How well do first-principles methods describe fluorite-type LuH2?

### Density
| source | value | notes |
|---|---|---|
| r2SCAN | 9.45 g/cm³ | calculated |
| PBEsol | 9.617 g/cm³ | calculated |
| r2SCAN+rVV10 | 9.54 g/cm³ | calculated |
| PBE | 9.302 g/cm³ | calculated |
| experiment | 9.22 g/cm³ | fluorite |

### Volume
| source | value | notes |
|---|---|---|
| BLYP | 10.85 Å³/atom | calculated |
| r2SCANh | 10.42 Å³/atom | calculated |
| PBE | 10.5 Å³/atom | calculated |
| PET-MAD-S 1.6 (machine-learned potential) | 10.28 Å³/atom | calculated |
| PBE0 | 10.57 Å³/atom | calculated |
| r2SCAN+D3 | 10.22 Å³/atom | calculated |
| MS2 | 10.3 Å³/atom | calculated |
| PW91 | 10.43 Å³/atom | calculated |
| r2SCAN0 | 10.48 Å³/atom | calculated |
| r2SCAN | 10.37 Å³/atom | calculated |
| OFR2 | 10.19 Å³/atom | calculated |
| LAK | 10.62 Å³/atom | calculated |
| CHGNet 0.3.0 (machine-learned potential) | 10.59 Å³/atom | calculated |
| optB86b-vdW | 10.35 Å³/atom | calculated |
| experiment | 10.62 Å³/atom | diffraction |

### Debye temperature
| source | value | notes |
|---|---|---|
| HSE06 | 396 K | calculated |
| vdW-DF-cx | 382 K | calculated |
| r2SCANh | 406 K | calculated |
| B3LYP | 396 K | calculated |
| r2SCAN | 403 K | calculated |
| PET-MAD-S 1.6 (machine-learned potential) | 457.4 K | calculated |
| PBE0 | 398 K | calculated |
| PBEsol | 382 K | calculated |
| PBE | 387.6 K | calculated |
| AM05 | 378 K | calculated |
| r2SCAN+D4 | 406 K | calculated |
| LDA | 387 K | calculated |
| rVV10 | 377 K | calculated |
| vdW-DF3-opt2 | 381 K | calculated |
| experiment | 361 K | - |

### Formation energy
| source | value | notes |
|---|---|---|
| BEEF-vdW | -0.582 eV/atom | calculated |
| PET-OMat-S (machine-learned potential) | -0.698 eV/atom | calculated |
| vdW-DF3-opt2 | -0.723 eV/atom | calculated |
| BLYP | -0.627 eV/atom | calculated |
| PBE0 | -0.722 eV/atom | calculated |
| MS2 | -0.763 eV/atom | calculated |
| HSEsol | -0.799 eV/atom | calculated |
| LDA | -0.853 eV/atom | calculated |
| B3LYP | -0.711 eV/atom | calculated |
| PBEsol | -0.744 eV/atom | calculated |
| RPBE | -0.561 eV/atom | calculated |
| r2SCAN+D3 | -0.795 eV/atom | calculated |
| HSE06 | -0.74 eV/atom | calculated |
| HSE06+D3 | -0.8 eV/atom | calculated |
| experiment | -208 kJ/mol, or -0.719 eV/atom | formation enthalpy |
| experiment | -49.5 kcal/mol, or -0.716 eV/atom | formation enthalpy, from dissociation pressures |

### Resistivity at 300 K
| source | value | notes |
|---|---|---|
| r2SCAN | 14.02 μΩ cm | calculated |
| PBEsol | 11.77 μΩ cm | calculated |
| experiment | 9.3 μΩ cm | cubic fluorite, 295 K, four-probe resistivity |